First-principles data

According to N12, rhombohedral AlO$_6$ScY$_2$ (11-20) [R-3] (5.5 Å film) has a calculated smallest direct gap of 3.808 eV. According to MACE-MPA-0 (machine-learned potential), a neutral Si vacancy (next to 3 Hf and 6 Pd) in HfPdSi [P31m] (27-atom cell, from the pure elements) has a formation energy of 1.72 eV. At the HSE level, Zn3In [Cmcm] (remark: doubtful: it includes the strain energy of another functional's geometry) shows a formation energy of 0.08 eV/atom. According to r2SCAN+SOC, tetragonal C$_4$NbTa$_4$ (0 0 1) [I4/m] (8.9 Å film) has a work function of 3.70 eV. According to r²SCAN, a neutral Na interstitial in Cs2NaTlF6 [Fm-3m] (40-atom cell) (remark: doubtful) has a calculated widest gap near the Fermi level of 3.782 eV. According to HSE, a neutral Rh vacancy (5-fold site) in ZrRh6Ge4 [P-6m2] (33-atom cell, from the pure elements) (remark: doubtful: it includes the strain energy of another functional's geometry) has a formation energy of 1.94 eV. At the GGA-PBEsol level, $\mathrm{V_{Co}}^{0}$ (next to 11 Co and 1 Ni) in orthorhombic Co$_4$NiPt [Pmm2] (36-atom cell) shows a mean outward shift of the defect site's first shell of neighbours of -0.018 Å and a largest shift of a host atom of 0.075 Å. According to AM05, orthorhombic C$_4$LuMn$_4$Sc [F222] has a density of states within about 0.4 eV of the Fermi level of 0.729 states/eV per atom. According to r2SCAN+D3(BJ), a neutral Rb vacancy (site 1 of 2) in Rb2ThSnS4 [P2/m] (32-atom cell, from the pure elements) has a formation energy of 2.85 eV. According to DFT-LDA, a neutral B vacancy (site 1 of 3) in Al2B5N7 [Cm] (42-atom cell, from the pure elements) (remark: doubtful: it includes the strain energy of another functional's geometry) has a formation energy of 8.04 eV. At the r2SCAN+rVV10 level, Ga2Al2BAs5 [R3m] shows a hole mass (harmonic mean over directions) of 0.154 m_e. According to r²SCAN, $\mathrm{Kr_{i}}^{0}$ in tetragonal BGaP$_2$ [P-4m2] (32-atom cell) has a largest shift of a host atom of 1.953 Å. According to r²SCAN, a neutral C-on-Au antisite in Ta4AuC2P [P-6m2] (32-atom cell) has a largest shift of a host atom of 0.123 Å. According to GGA-PBEsol, the (110) surface of BaScAuS3 [Cmcm] (3.8 Å film) has a mean distance to the nearest neighbour of 2.470 Å, a distance between the film's outermost nuclei of 3.346 Å and a shortest distance between two atoms of 2.278 Å. According to HSE, ScHf5Si4 [P4/m] has a density of states within about 0.4 eV of the Fermi level of 0.536 states/eV per atom. According to HSE, $\mathrm{Al_{Hf}}$ in NaCl-type CHf (1 in 16) has a density of states within about 0.4 eV of the Fermi level of 0.143 states/eV per atom. At the HSE level, the (0001) surface of NbRu3 [P63/mmc] (8.7 Å film) (remark: doubtful: it includes the strain energy of another functional's geometry) shows a surface energy of 2.30 J/m2. At the r²SCAN level, tetragonal FeHf$_6$Ni (1 0 0) [I4/mmm] (4.5 Å film) shows a surface energy of 1.71 J/m2. At the GGA-PBEsol level, orthorhombic CoCu$_5$Y$_6$ [Immm] shows a volume of 19.7 Å³/atom. At the r²SCAN level, $\mathrm{Ge_{Ti}}$ in rock-salt CTi (1 in 16) shows a density of states within about 0.4 eV of the Fermi level of 0.149 states/eV per atom. At the HSE03 level, $\mathrm{Nb_{Ta}}$ in β-Li$_3$O$_4$Ta (1 in 4) shows a calculated widest gap near the Fermi level of 5.602 eV and a calculated gap between filled and empty levels of 5.602 eV. When undoped Li3O4Ta (C2/c) is measured, the smallest direct gap is 4.85 eV (diffuse reflectance). At the HISS level, orthorhombic As$_4$Pd$_2$Pt$_2$Zr$_3$ [Fmm2] (remark: doubtful: it includes the strain energy of another functional's geometry) shows an energy of mixing from Zr3Pt4As4 and Zr3Pd4As4 in the I-42m structure of -0.464 meV/atom. At the r²SCAN level, a (001) thin film of Bi$_3$Ca$_2$In$_2$ (about 10 Å thick ({0001} on the underlying hexagonal axes), with Cd for the outermost In) shows a work function of 4.98 eV. According to WC, $\mathrm{H_{i}}^{0}$ in rhombohedral BiBr$_6$InTl$_2$ [R3] (30-atom cell, from the pure elements) (remark: doubtful: it includes the strain energy of another functional's geometry) has a formation energy of 1.32 eV.